## tau-Hf₂Ni₂₁B₆
r2SCAN, at 300 K with vibrations results
volume at 300 K with vibrations by r2SCAN: 10.03 Å³ per atom

## Ca₃MoO₆ [P2₁/c, #14]
r2SCAN, at 300 K with vibrations results
volume at 300 K with vibrations by r2SCAN: 12.94 Å³ per atom

## Ga₄AsP₃ [P4̄3m, #215]
r2SCAN, at 300 K with vibrations results
volume at 300 K with vibrations by r2SCAN: 21.00 Å³ per atom

## La₄CoNi [P2₁/m, #11]
r2SCAN, at 300 K with vibrations results
volume at 300 K with vibrations by r2SCAN: 29.36 Å³ per atom

## MgRu₂P [Cmcm, #63]
r2SCAN, at 300 K with vibrations results
volume at 300 K with vibrations by r2SCAN: 14.43 Å³ per atom

## Fe₅Pd₇ [C2/m, #12]
r2SCAN, at 300 K with vibrations results
volume at 300 K with vibrations by r2SCAN: 14.16 Å³ per atom

## Ta₅Ga₂C₃ [R3̄m, #166]
r2SCAN, at 300 K with vibrations results
volume at 300 K with vibrations by r2SCAN: 13.64 Å³ per atom

## Ba₂CdTe₃ [Pnma, #62]
r2SCAN+rVV10, at 300 K with vibrations results
volume at 300 K with vibrations by r2SCAN: 37.95 Å³ per atom
expt.: volume = 37.20 Å³/atom (293 K, diffraction)

## Au₂SiS₃ [P2₁/c, #14]
r2SCAN+rVV10, at 300 K with vibrations results
volume at 300 K with vibrations by r2SCAN: 24.39 Å³ per atom

## Ti2MoCu [P4/mmm]
r2SCAN, at 300 K with vibrations results
volume at 300 K with vibrations by r2SCAN: 15.21 Å³ per atom

## Sb₃Te₂ [R3̄m, #166]
r2SCAN+rVV10, at 300 K with vibrations results
volume at 300 K with vibrations by r2SCAN: 31.72 Å³ per atom

## Ta6Cu8Be15 [Fm-3m]
r2SCAN, at 300 K with vibrations results
volume at 300 K with vibrations by r2SCAN: 10.87 Å³ per atom